{"compound": "LaZnPO", "space_group": "R3̄m, no. 166", "method": "AM05", "calculated E_g^dir [eV]": 1.248, "experiment": "LaZnPO (P4/nmm): band gap 1.5 eV (approximate)"}
{"compound": "AgCuCdSiTe4", "space_group": "I-4", "system": "+2% biaxial strain in the (110) plane, other dimensions held", "method": "CAM-B3LYP+SOC", "calculated E_g^dir [eV]": 3.109, "energy relative to the unstrained structure [meV/atom]": 7.716, "mean in-plane stress σ_∥ (positive = tensile) [GPa]": 1.941}
{"compound": "lead magnesium sulfide Pb₂MgS₃", "space_group": "P3̄m1, no. 164", "method": "r2SCAN", "calculated E_g^dir [eV]": 1.257}
{"compound": "CdSnS3", "space_group": "Pnma", "method": "HISS", "calculated E_g^dir [eV]": 1.086}
{"compound": "scandium selenide Sc₂Se₃", "space_group": "Pnma, no. 62", "system": "+4.5% (001) biaxial strain", "method": "vdW-DF3-opt1", "remark": "doubtful: the gap is so narrow that the bands may be crossed or inverted", "calculated E_g^dir [eV]": 0.144, "experiment": "unstrained Sc2Se3 (Fddd): band gap 2.13 eV"}
{"compound": "lutetium aluminum nitride LuAl₂N₃", "space_group": "Imm2, no. 44", "method": "HSEsol", "calculated E_g^dir [eV]": 3.241, "hole effective mass (harmonic mean over directions) [m_e]": 1.435, "Voigt–Reuss–Hill shear modulus [GPa]": 71.09, "E_Hill [GPa]": 188.5, "VRH Poisson's ratio": 0.326, "polycrystalline P-wave velocity [km s⁻¹]": 6.649}
{"compound": "CaMg2P2", "space_group": "P-3m1", "method": "DD-RSH-CAM", "calculated E_g^dir [eV]": 3.167}
{"compound": "francium palladium hydride Fr₂PdH₆", "space_group": "Fm3̄m, no. 225", "system": "pressure: 3 GPa", "method": "PBEsol", "calculated E_g^dir [eV]": 3.065}
{"compound": "cesium tin lead antimonide Cs₄Sn₃PbSb₄", "space_group": "P3m1, no. 156", "system": "(101̄0) in-plane biaxial strain of -2.4%, no out-of-plane cell relaxation", "method": "LDA", "calculated E_g^dir [eV]": 0.433}
{"compound": "Cu₂SiO₃", "space_group": "Cmc2₁, no. 36", "system": "+0.8% (100) biaxial strain", "method": "mBEEF", "calculated E_g^dir [eV]": 1.504}
{"compound": "copper magnesium indium selenide Cu₂MgIn₂Se₅", "space_group": "Cm, no. 8", "method": "SCAN0", "calculated E_g^dir [eV]": 1.680}
{"compound": "Na3Li3TePo2", "space_group": "Imm2", "system": "+2.25% uniaxial strain along [001], other dimensions held", "method": "PBEsol+D3(BJ)", "calculated E_g^dir [eV]": 1.877}
{"compound": "lead gallium niobium oxide Pb₂GaNbO₆", "space_group": "P4/mmm, no. 123", "method": "BEEF-vdW", "calculated E_g^dir [eV]": 1.325}
{"compound": "magnesium aluminum oxide MgAl₂O₄", "space_group": "Cmcm, no. 63", "method": "DD-RSH-CAM", "calculated E_g^dir [eV]": 9.291}
{"compound": "SrNiTeO₆", "space_group": "P312, no. 149", "system": "(0001) in-plane biaxial strain of +3.6%, no out-of-plane cell relaxation", "method": "PBEsol+U", "calculated E_g^dir [eV]": 1.531}
{"compound": "GaCl₂I", "space_group": "C2/m, no. 12", "system": "pressure: 4.5 GPa", "method": "DD-RSH-CAM", "calculated E_g^dir [eV]": 5.280}
{"compound": "GaAl₂As₂Sb", "space_group": "Imm2, no. 44", "system": "+3.6% (010) biaxial strain", "method": "HSE06", "calculated E_g^dir [eV]": 1.335}
{"compound": "NaAlSiSe₄", "space_group": "I4̄, no. 82", "method": "HSE12", "calculated E_g^dir [eV]": 4.192, "hole effective mass (harmonic mean over directions) [m_e]": 1.199, "Voigt–Reuss–Hill shear modulus [GPa]": 12.91, "E_Hill [GPa]": 32.96, "C11 [GPa]": 49.58, "C12 [GPa]": 11.35}
{"compound": "Li₂PbGeS₄", "space_group": "I4̄2m, no. 121", "system": "+2.4% strain applied along the [001] axis", "method": "PBEsol", "calculated E_g^dir [eV]": 2.202}
{"compound": "Cu2CdSiSSe3", "space_group": "Cm", "system": "-0.8% uniaxial strain along [100]", "method": "PBE0", "calculated E_g^dir [eV]": 2.382, "energy relative to the unstrained structure [meV/atom]": 0.346, "longitudinal stress in uniaxial tension (+) or compression (−) [GPa]": -0.626}
{"compound": "AgGaSe2", "space_group": "P-4m2", "system": "+1.6% uniaxial strain along [110]", "method": "HSE12", "calculated E_g^dir [eV]": 1.219, "experiment": "unstrained AgGaSe2 (I-42d): band gap 1.8 eV (powder, optical band gap)"}
{"compound": "PbSiS₄", "space_group": "I4̄, no. 82", "method": "revPBE0", "calculated E_g^dir [eV]": 2.735}
{"compound": "CsZn₄P₂As", "space_group": "P4/mmm, no. 123", "method": "B3LYP", "calculated E_g^dir [eV]": 1.248}
{"compound": "CuSi₂P₃", "space_group": "Imm2, no. 44", "method": "HSE06", "calculated E_g^dir [eV]": 0.303}